Within a learned potential, on a structure that the potential relaxed and DFT didn't, Zn2Si2P2O11 (P1) is found to have a V_MLIP (MLIP-relaxed geometry, not DFT-relaxed) of 14.44 Å3/atom, an E_f (MLIP energy and geometry, not DFT-relaxed) of -2.618 eV per atom and a MLIP energy above competing phases (MLIP-relaxed structure, no DFT relaxation) of 31 meV/atom.
As5LiNb6Se9 (R3m) was studied in a learned potential, on a structure that the potential relaxed and DFT didn't, where its V_MLIP (MLIP-relaxed geometry, not DFT-relaxed) equals 17.97 Å3/atom, its E_f (MLIP energy and geometry, not DFT-relaxed) equals -0.779 eV per atom and its MLIP energy above competing phases (MLIP-relaxed structure, no DFT relaxation) equals 96 meV/atom.
AlPd2Y (Fm-3m) was studied in a learned potential, on a structure that the potential relaxed and DFT didn't, where its V_MLIP (MLIP-relaxed geometry, not DFT-relaxed) equals 17.55 Å3/atom, its E_f (MLIP energy and geometry, not DFT-relaxed) equals -0.890 eV per atom and its MLIP energy above competing phases (MLIP-relaxed structure, no DFT relaxation) equals 96 meV/atom.
LaPd2Zn2 (I4/mmm) was studied in a learned potential, on a structure that the potential relaxed and DFT didn't, where its V_MLIP (MLIP-relaxed geometry, not DFT-relaxed) equals 19.16 Å3/atom, its E_f (MLIP energy and geometry, not DFT-relaxed) equals -0.665 eV per atom and its MLIP energy above competing phases (MLIP-relaxed structure, no DFT relaxation) equals 49 meV/atom.
NaMgBi (Cmc21) was studied in a learned potential, on a structure that the potential relaxed and DFT didn't, where its V_MLIP (MLIP-relaxed geometry, not DFT-relaxed) equals 27.15 Å3/atom, its E_f (MLIP energy and geometry, not DFT-relaxed) equals -0.466 eV per atom and its MLIP energy above competing phases (MLIP-relaxed structure, no DFT relaxation) equals 40 meV/atom.
Ca3N4NaNb (P-1) was studied in a learned potential, on a structure that the potential relaxed and DFT didn't, where its V_MLIP (MLIP-relaxed geometry, not DFT-relaxed) equals 15.95 Å3/atom, its E_f (MLIP energy and geometry, not DFT-relaxed) equals -1.019 eV per atom and its MLIP energy above competing phases (MLIP-relaxed structure, no DFT relaxation) equals 9 meV/atom.
Within a learned potential, on a structure that the potential relaxed and DFT didn't, CaGe2Na5Rh2 (P4mm) is found to have a V_MLIP (MLIP-relaxed geometry, not DFT-relaxed) of 26.56 Å3/atom, an E_f (MLIP energy and geometry, not DFT-relaxed) of -0.338 eV per atom and a MLIP energy above competing phases (MLIP-relaxed structure, no DFT relaxation) of 72 meV/atom.
calcium metaniobate (P-31m) was studied in a learned potential, on a structure that the potential relaxed and DFT didn't, where its V_MLIP (MLIP-relaxed geometry, not DFT-relaxed) equals 13.06 Å3/atom, its E_f (MLIP energy and geometry, not DFT-relaxed) equals -3.073 eV per atom and its MLIP energy above competing phases (MLIP-relaxed structure, no DFT relaxation) equals 49 meV/atom. As measured, CaNb2O6 (Pbcn) has a volume of 12.41 Å³/atom (diffraction) and a formation enthalpy of -2664 kJ/mol (powder, 298.15 K).
Within a learned potential, on a structure that the potential relaxed and DFT didn't, Ge3Li2Mg (I41/amd) is found to have a V_MLIP (MLIP-relaxed geometry, not DFT-relaxed) of 16.85 Å3/atom, an E_f (MLIP energy and geometry, not DFT-relaxed) of -0.176 eV per atom and a MLIP energy above competing phases (MLIP-relaxed structure, no DFT relaxation) of 97 meV/atom.
Within a learned potential, on a structure that the potential relaxed and DFT didn't, C3Mg2O3Ti4 (P-3m1) is found to have a V_MLIP (MLIP-relaxed geometry, not DFT-relaxed) of 9.77 Å3/atom, an E_f (MLIP energy and geometry, not DFT-relaxed) of -1.960 eV per atom and a MLIP energy above competing phases (MLIP-relaxed structure, no DFT relaxation) of 40 meV/atom.
Within a learned potential, on a structure that the potential relaxed and DFT didn't, Li2Sb (P6/mmm) is found to have a V_MLIP (MLIP-relaxed geometry, not DFT-relaxed) of 18.70 Å3/atom, an E_f (MLIP energy and geometry, not DFT-relaxed) of -0.556 eV per atom and a MLIP energy above competing phases (MLIP-relaxed structure, no DFT relaxation) of 110 meV/atom. In experiments on Li2Sb (P-62c), the volume is 19.83 Å³/atom (diffraction).
BaSb4Tl3 (Im-3m) was studied in a learned potential, on a structure that the potential relaxed and DFT didn't, where its V_MLIP (MLIP-relaxed geometry, not DFT-relaxed) equals 29.28 Å3/atom, its E_f (MLIP energy and geometry, not DFT-relaxed) equals -0.112 eV per atom and its MLIP energy above competing phases (MLIP-relaxed structure, no DFT relaxation) equals 224 meV/atom.